| crystal | space group | case | theory | average volume per atom [Å3/atom] | experiment |
|---|---|---|---|---|---|
| CdPdNiIn | F-43m | - | DFT-HSE06 | 16 | - |
| Rb2WOCl5 | I4mm | uniaxial strain ∥ [001]: +0.75% | DFT-r2SCAN | 27 | - |
| BaCuAlSi2 | I-4m2 | uniaxial strain ∥ [001]: +1.6% | DFT-r2SCAN | 20 | - |
| MgLi2SnSe4 | I-4 | - | DFT-HSE06 | 26 | - |
| GeO2 | Ama2 | - | DFT-PBEsol | 16 | GeO2 (P42/mnm): volume 9.23 Å³/atom (diffraction) |
| Cd3S2Te | I-4m2 | - | r2SCAN+D4 | 28 | - |
| BaTaN3 | Cmcm | - | HSE12s | 18 | - |
| silicon (Si) | C2/m | biaxial ε_∥ = +1.5%, (001) plane | DFT-r2SCAN | 21 | unstrained Si (Fd-3m): volume 20.02 Å³/atom (298 K, diffraction) |
| Al2CO | P-4m2 | - | DFT (LDA) | 11 | - |
| Rb5AuI4 | I4/mmm | biaxial ε_∥ = +1.5%, (001) plane | optPBE-vdW | 51 | - |
| InGa3As3N | Pm | uniaxial strain ∥ [001]: +1.2% | r2SCAN+D3(BJ)-ATM | 21 | - |
| B5N2P2As | R3m | - | PET-OMat-S (machine-learned potential) | 10 | - |